Calculations on orthorhombic Cu$_{2}$ZnTi$_{2}$Ta$_{2}$O$_{12}$ (Pnnn) with r2SCAN+U yield a bulk modulus of 231 GPa.
With DFT (r2SCAN), we obtain for A15 Mo$_{3}$Ge a bulk modulus of 253 GPa.
With DFT (r2SCAN), we obtain for rhombohedral TlGaF$_{6}$ (R$\bar{3}$) a bulk modulus of 32 GPa.
Calculations on triclinic K$_{4}$TeO$_{5}$ (P$\bar{1}$) with DFT (r2SCAN) yield a bulk modulus of 46 GPa.
Calculations on cubic LiN$_{3}$ (Pa$\bar{3}$) with DFT (r2SCAN) yield a bulk modulus of 38 GPa. Experiment gives LiN3 (C2/m) a bulk modulus of 19.1 GPa (equation of state).
With r2SCAN+rVV10, we obtain for tetragonal V$_{2}$O$_{5}$ (P4/n) a bulk modulus of 40 GPa. Measurements on V2O5 (Pmmn) find a bulk modulus of 50 GPa.
With r2SCAN+rVV10, we obtain for orthorhombic Ga$_{4}$GeSiAs$_{4}$ (Imm2) a bulk modulus of 76 GPa.
With DFT (r2SCAN), we obtain for tetragonal CsCdIBr$_{2}$ (P4/mmm) a bulk modulus of 27 GPa.
With r2SCAN+D4, we obtain for monoclinic Y$_{3}$C$_{4}$I$_{2}$ (C2/m) a bulk modulus of 33 GPa.
Calculations on monoclinic B$_{3}$CuS$_{4}$ (C2/m, #12) with DFT (r2SCAN) yield a bulk modulus of 86 GPa.
With r2SCAN+rVV10, we obtain for orthorhombic Sr$_{3}$SnI$_{2}$ (Fddd) a bulk modulus of 21 GPa.
With DFT (r2SCAN), we obtain for hexagonal Fe$_{6}$Si$_{2}$B (P$\bar{6}$2m) a bulk modulus of 208 GPa.